hexagonal Ti2CuAl3 [P63/mmc, #194], [11-20], [0001] shear strain component = +3.6% by HSE06 → D(E) averaged from about 0.4 eV below to about 0.4 eV above E_F 0.359 states/eV per atom, spin polarization around the Fermi energy -33.59 %, maximum atom-resolved spin moment 0.824 μ_B
trigonal Nb3TiGe2Sn2 [P3m1, #156] by HSE06 → E_form -0.2 eV/atom
orthorhombic Ge2N2O [Cmc21, #36], [100] axis strained by +1.5%, remaining dimensions unchanged by mBJ → computed direct gap E_g,dir 4.600 eV
CoPtNi2Al4 [I4mm] by r2SCAN → volume per atom 12 Å³/atom
RbBiH6 [Pmmm], at 2.5 GPa by rVV10 → D(E) averaged from about 0.2 eV below to about 0.2 eV above E_F 0.204 states/eV per atom
trigonal SrCoPdO6 [P-31m, #162], under uniaxial strain of +2% in the [0001] direction by WC (remark: doubtful: a missing or small moment may come from starting with too little spin, or none) → D(E) averaged from about 0.4 eV below to about 0.4 eV above E_F 0.679 states/eV per atom, spin polarization around the Fermi energy -21.05 %
MnAuLi [I4mm], spins 120° spiral by PBEsol → D(E) averaged from about 0.4 eV below to about 0.4 eV above E_F 0.575 states/eV per atom, maximum atom-resolved spin moment 3.850 μ_B, energy relative to the ferromagnetically initialized state 62.77 meV per Mn atom
trigonal Pt2Ni3In4 [P3m1, #156] by r2SCAN+rVV10 → D(E) averaged from about 0.2 eV below to about 0.2 eV above E_F 0.453 states/eV per atom
triclinic C14H14N4O6 [P-1, #2], P = 2 GPa by HSE06+D3 → a 3.522 Å, cell parameter along the b axis 7.322 Å, c 12.21 Å, ρ 1.785 g/cm3, ⟨d_NN⟩ 1.132 Å, min. N–1NN distance 1.017 Å; vs measured: C14H14N4O6 (P-1): a = 3.671, b = 7.603, c = 12.478 Å (single crystal, 100 K, single-crystal X-ray diffraction, on the paper's own axes)
rhombohedral AlInSe3 [R3m, #160] by PET-OMAD-S+D3(BJ) (machine-learned potential) → volume per atom 23 Å³/atom
tetragonal Pd4Cu3Ge [I4/mmm, #139] by LDA → D(E) averaged from about 0.2 eV below to about 0.2 eV above E_F 0.327 states/eV per atom
tetragonal Ni3Cd [I4/mmm, #139] by PET-OMat-S (machine-learned potential) → volume per atom 13 Å³/atom
Au2CuBi [Fm-3m] by WC → E_form 0.3 eV/atom
GaAlNSb [Cm], Cm order with 50% unlike pairs by r2SCAN (remark: doubtful: a label or description may not fit the structure that was computed) → D(E) averaged from about 0.4 eV below to about 0.4 eV above E_F 0.179 states/eV per atom, energy per atom referenced to the Pmc21 atomic arrangement 22.02 meV/atom
Ba2SnPbO6 [P4/mmm] by r2SCAN+rVV10 → E_form -2.3 eV/atom
SnSb6Te10 [R-3m] by r2SCAN+D3(BJ) → effective mass of electrons 0.16 m_e